At the RPBE level, Hf4CN3 in R-3m (compare: mixture) shows a volume calculated with the RPBE functional of 12.20 Å³ per atom and a RPBE formation energy of -1.354 eV atom⁻¹.

At the RPBE level, HgWS2 in P-6m2 (compare: mixture) shows a volume calculated with the RPBE functional of 30.82 Å³ per atom and a RPBE formation energy of -0.505 eV atom⁻¹.

At the RPBE level, CaNbN2 in R-3m (compare: mixture) shows a volume calculated with the RPBE functional of 12.46 Å³ per atom and a RPBE formation energy of -0.970 eV atom⁻¹.

According to RPBE, ZrNb5 in P-3m1 (compare: elements) has a volume calculated with the RPBE functional of 19.20 Å³ per atom and a RPBE formation energy of 0.053 eV atom⁻¹.

According to RPBE, ZrBe2 in P6/mmm (compare: mixture) has a volume calculated with the RPBE functional of 13.89 Å³ per atom and a RPBE formation energy of -0.175 eV atom⁻¹.

According to RPBE, rock-salt ZrN (compare: structure) has a volume calculated with the RPBE functional of 12.31 Å³ per atom and a RPBE formation energy of -1.546 eV atom⁻¹. As measured, it has a volume of 11.99 Å³/atom (diffraction) and a formation enthalpy of -365.5 kJ/mol, or -1.894 eV/atom (B1).